Calculated properties

Within HSEsol, ordered K₀.₅Na₀.₅MgSi₂O₅F in C2/m is found to have a calculated smallest direct gap of 7.171 eV.
Within TASK, Ga₂SeTe₂ in Cc (-1% biaxial strain in the (010) plane) is found to have a calculated band gap of 2.05 eV. Experiment gives unstrained Ga2SeTe2 (defect zincblende with ordered vacancy planes, F-43m) a band gap of 1.22 eV (optical transmission and reflectance).
the Fe-Ni compound FeNi₃ in P4/mmm was studied in PBEsol (remark: not the ground state), where its calculated band gap equals 0.00 eV.
Within r2SCAN, ordered MnS₀.₄Te₀.₆ in R3m (on the lattice of Zn5S2Te3) is found to have a mean distance to the nearest neighbour of 2.472 Å and a mean distance from the Mn site to its 4 nearest neighbours of 2.542 Å.
ordered Lu₂CS₀.₅Se₀.₅ in P-6m2 was studied in HSE12, where its volume equals 18.3 Å³/atom.
ordered HgS₀.₂₅Se₀.₅Te₀.₂₅ in I-42m was studied in Stillinger-Weber (force field), where its elastic constant C44 equals 22.56 GPa, its highest zone-centre vibration of the computed cell equals 328.6 cm⁻¹, its Poisson's ratio (Hill average) equals 0.342, its longitudinal speed of sound in a polycrystal equals 3.087 km/s, its transverse speed of sound in a polycrystal equals 1.512 km/s and its elastic Debye temperature equals 165.3 K.
Within r2SCAN, the lithium platinum hydride Li₂PtH₆ in Fm-3m (+3.6% biaxial strain in the (001) plane, other dimensions held) is found to have a mean distance to the nearest neighbour of 1.806 Å, a shortest distance from Li to its first shell of neighbours of 2.411 Å and a longest distance from Li to its first shell of neighbours of 2.451 Å.
ordered BiAl₀.₇₅Ga₀.₂₅O₃ in P-1 was studied in OFR2, where its formation energy equals -2.00 eV/atom.
ordered Ga₁.₅Al₀.₅NAs in Cm was studied in HSE06, where its formation energy equals -0.30 eV/atom.
Within PET-OMAD-S (machine-learned potential), ZrAuAg in I4mm is found to have a volume of 18.2 Å³/atom.
Within HSE06, ordered Mg₀.₂₅Hg₀.₂₅Zn₀.₅Te in P-4m2 (remark: without LO-TO splitting) is found to have a highest zone-center phonon frequency of 282 cm-1.
Within B3PW91, B2AsN in P-4m2 (at 8 GPa) is found to have a volume of 9.2 Å³/atom.
Within PET-OMAD-S (machine-learned potential), AgCu₂AsTe₄ in I-42m is found to have a formation energy of 0.03 eV/atom.
Within HSE06, the hafnium silicide HfSi₂ in Cmcm (on the lattice of NbSi2) is found to have a density of states within about 0.2 eV of the Fermi level of 0.172 states/eV per atom.
Within r2SCAN, LaAuS2 in Pnnm is found to have a calculated smallest direct gap of 1.956 eV.
Within r2SCAN+rVV10, Na2MoBr6 in R-3 is found to have a volume of 28.3 Å³/atom.
Within PBEsol, Sr2AgMg in Amm2 is found to have a calculated band gap of 0.00 eV.
InAl₂B₂N₅ in Imm2 was studied in HSE06, where its calculated smallest direct gap equals 3.522 eV.
ordered AlGaS₂.₅Se₀.₅ in C2 was studied in PBEsol, where its bulk modulus equals 94 GPa.
Within LDA, NbWSiC₃ in P3m1 (+0.8% biaxial strain in the (10-10) plane) is found to have a calculated band gap of 0.00 eV.
Within optB88-vdW, LiHg₂TlSe₂S₂ in C2 is found to have a shear modulus (Hill average) of 11.48 GPa, a Young's modulus (Hill average) of 31.24 GPa, a highest zone-centre vibration of the computed cell of 390.9 cm⁻¹, an energy of mixing from LiHg2TlS4 and LiHg2TlSe4 in the I-42m structure of 1.144 meV/atom, a Poisson's ratio (Hill average) of 0.360 and a longitudinal speed of sound in a polycrystal of 2.892 km/s.
ordered Al₀.₅In₀.₅P₀.₂₅As₀.₂₅Sb₀.₅ in Cm (-1.5% uniaxial strain along [100]) was studied in MACE-MPA-0 (machine-learned potential), where its volume equals 28.3 Å³/atom.
Within PET-OMat-S (machine-learned potential), NaAgGe₂H₆ in Pm is found to have a formation energy of 0.08 eV/atom.
the scandium titanium nitride Sc₂TiN in Immm (on the lattice of Sc2ZrN) was studied in r2SCAN, where its lowest optical phonon at the zone centre (negative if imaginary) equals 153.0 cm⁻¹.
Within r2SCAN, the Nb-W-Cu-Al compound NbWCuAl₃ in R3m is found to have a lowest optical phonon at the zone centre (negative if imaginary) of 126.7 cm⁻¹.
Within PBEsol, Sn3Si11 in I-4m2 is found to have a volume of 22.7 Å³/atom.
the beryllium manganese oxide BeMn₂O₃ in Imm2 was studied in HSE06 (remark: not the ground state), where its net magnetic moment equals 1.67 μB/atom.
CuAgSO4 in I-4 was studied in MACE-MPA-0 (machine-learned potential), where its lowest optical phonon at the zone centre (negative if imaginary) equals -58.61 cm⁻¹.
Within PBEsol, the Li-Sc-Ni-Sn compound LiScNiSn in F-43m is found to have an elastic constant C44 of 87.46 GPa, a Poisson's ratio (Hill average) of 0.214, a longitudinal speed of sound in a polycrystal of 5.591 km/s, a transverse speed of sound in a polycrystal of 3.372 km/s and an elastic Debye temperature of 447.9 K.
the barium tungsten selenide BaWSe₄ in I4₁/amd (-2% biaxial strain in the (001) plane) was studied in PBEsol (remark: doubtful), where its static dielectric constant equals 10.7.
Within SOGGA, the potassium thallium lead bromide KTlPb₂Br₆ in R3 is found to have a calculated band gap of 2.35 eV.
the molybdenum titanium telluride Mo₂TiTe₆ in R-3 was studied in rVV10, where its formation energy equals -0.22 eV/atom.